How well do first-principles methods describe Ba3AlHO4 (Pnma)?

### Volume
| source | value | notes |
|---|---|---|
| r2SCAN+rVV10 | 17.04 Å³/atom | calculated |
| r2SCAN meta-GGA | 17.27 Å³/atom | calculated |
| measured | 17.20 Å³/atom | 293 K, diffraction |